DFT results

AlB2-type ScB2 in P6/mmm
functional: GGA-PBE
density of electronic states g(E) within roughly 0.2 eV on either side of the Fermi level: 0.312 states/eV per atom
average Fermi velocity: 5.951 10⁵ m/s

lanthanum lutetium vanadium oxide (LaLuV2O8) in I-4m2
functional: r²SCAN
remark: doubtful
directionally averaged hole effective mass (harmonic mean): 1.596 m₀

NbRu2Al intermetallic in P4/mmm
functional: PET-OMAD-S (machine-learned potential)
ΔE_f: -0.6 eV/atom

β-Sn in I41/amd, at 3 GPa
functional: LDA+SOC
theoretical VBM–CBM gap: 0.0 eV
experiment: Sn (I41/amd) at ambient pressure: band gap 0 eV (a metal, no gap)

CsAu intermetallic in Pm-3m, -0.5% biaxial strain parallel to (001)
functional: GGA-PBEsol
average volume per atom: 36 Å³ per atom
experiment: unstrained CsAu (Pm-3m): volume 38.71 Å³/atom (diffraction)

Mg2Si in Fm-3m, +2.4% uniaxial strain along [111]
functional: GGA-PBEsol
lowest zone-center optical phonon frequency (negative if imaginary): 248.7 cm⁻¹

zincblende GeC
functional: GGA-PBEsol
average volume per atom: 12 Å³ per atom

CaF2-type CoSi2, +1.5% [001] uniaxial strain, lateral dimensions fixed
functional: GGA-PBEsol
density of electronic states g(E) within roughly 0.2 eV on either side of the Fermi level: 0.346 states/eV per atom
average Fermi velocity: 7.411 10⁵ m/s
direction-averaged Drude plasma frequency: 6.378 eV
ab-plane unscreened plasma frequency: 6.350 eV
ω_p ∥ c: 6.436 eV
(ρλ)_avg over directions: 9.344 10⁻¹⁶ Ω m²
experiment: unstrained CoSi2 (Fm-3m): plasma energy 5.8 eV (optical)

B2 NiGa
functional: r²SCAN
average volume per atom: 12 Å³ per atom
experiment: volume 12.02 Å³/atom (diffraction)

Ru5Pt intermetallic in R32
functional: GGA-PBEsol
bulk resistivity at room temperature: 13 μΩ cm

rocksalt NaBr in Fm-3m, external pressure of 2 GPa
functional: GGA-PBEsol
theoretical smallest direct gap: 4.314 eV
experiment: NaBr (NaCl structure, Fm-3m) at ambient pressure: band gap 7.5 eV

hcp Cd, under biaxial strain of +1.5% in the (10-10) plane, other dimensions fixed
functional: GGA-PBE
average Fermi velocity: 11.98 10⁵ m/s
direction-averaged Drude plasma frequency: 8.115 eV
(ρλ)_avg over directions: 10.67 10⁻¹⁶ Ω m²
average in-plane stress (tensile positive): 1.632 GPa

Nb2TaRu3 in P4/mmm
functional: r²SCAN
density of electronic states g(E) within roughly 0.2 eV on either side of the Fermi level: 0.950 states/eV per atom
shear modulus (VRH average): 63.38 GPa
Hill-averaged Young's modulus: 175.2 GPa
single-crystal elastic constant C11: 366.0 GPa
single-crystal elastic constant C12: 185.7 GPa
single-crystal elastic constant C13: 202.6 GPa

B2 IrAl
functional: GGA-PBEsol
average Fermi velocity: 4.601 10⁵ m/s
direction-averaged Drude plasma frequency: 4.352 eV
(ρλ)_avg over directions: 23.29 10⁻¹⁶ Ω m²

D022 TaAl3 in I4/mmm
functional: GGA-PBEsol
average volume per atom: 16 Å³ per atom
experiment: volume 15.75 Å³/atom (293 K, diffraction)

alpha-BeSO4
functional: PET-OMat-S (machine-learned potential)
average volume per atom: 12 Å³ per atom
experiment: volume 11.59 Å³/atom (diffraction)